DFT results

Formula	Space group	System	Method	Remark	Result	lab value
tetragonal InGa5P6	#115	-	r²SCAN	-	lowest optical phonon at the zone centre (negative if imaginary) 61.01 cm⁻¹; mean lattice thermal conductivity at 300 K 49.29 W/(m K); lattice thermal conductivity across the c axis at 300 K 56.91 W/(m K); lattice thermal conductivity along the c axis at 300 K 34.07 W/(m K); mean lattice thermal conductivity at 300 K with a single isotope of each element 52.06 W/(m K)	-
orthorhombic AlBNP	#26	under biaxial strain of +3% in the (100) plane	SCAN+rVV10	-	energy relative to the unstrained cell 22.60 meV/atom; mean in-plane stress, positive in tension 10.65 GPa	-
orthorhombic TaSi2	#70	-	optPBE-vdW	-	volume 15.1 Å³/atom	TaSi2 (P6422): volume 14.47 Å³/atom (diffraction)
Ti2SiO	R3m	-	r²SCAN	without LO-TO splitting	highest zone-center phonon frequency 504 cm-1	-
LaTiPt2Al	I-4m2	-	r²SCAN	-	resistivity from phonons at 300 K (in the basal plane) 57.54 μΩ cm; resistivity from phonons at 300 K (along c) 258.3 μΩ cm; electron-phonon coupling constant λ 0.586; electrons' mean free path at 300 K 2.369 nm	-
Fe6BSi2	P-62m	-	r²SCAN	-	calculated band gap 0.00 eV	-
tetragonal CaSn2S3	#139	-	PET-OMAD-S (machine-learned potential)	-	shear modulus (Hill average) 25.17 GPa; Young's modulus (Hill average) 66.02 GPa; elastic constant C11 96.98 GPa; elastic constant C12 61.45 GPa; elastic constant C13 17.16 GPa; elastic constant C33 140.0 GPa	-
tetragonal In2Ga2BAs5	#119	[110] axis strained uniaxially by +1.5%	HSE	-	calculated band gap 0.53 eV	-
trigonal Ge2Bi2Te5	-	-	r2SCAN+rVV10	without LO-TO splitting	highest zone-center phonon frequency 160 cm-1	-
cubic Zr6CdAg	#200	-	DFT-LDA	-	density of states within about 0.2 eV of the Fermi level 1.109 states/eV per atom	-
tetragonal CaSc2AlO	#123	-	HSE12s	-	lowest optical phonon at the zone centre (negative if imaginary) 164.5 cm⁻¹	-
HfAgCu	I4mm	-	WC	-	formation energy -0.05 eV/atom	-
tetragonal ordered In0.5Ga0.5As0.25Sb0.75	#115	-	HSEsol	-	volume 29.4 Å³/atom	-
monoclinic Ag2AuCoO4	#6	-	mBEEF	-	largest spin moment on one atom 1.587 μB	-
tetragonal Hf2Ru	#139	-	HSE	-	calculated band gap 0.00 eV	-
orthorhombic NbAsS	#71	[001] axis strained uniaxially by +3%	HSE	-	calculated band gap 0.00 eV	-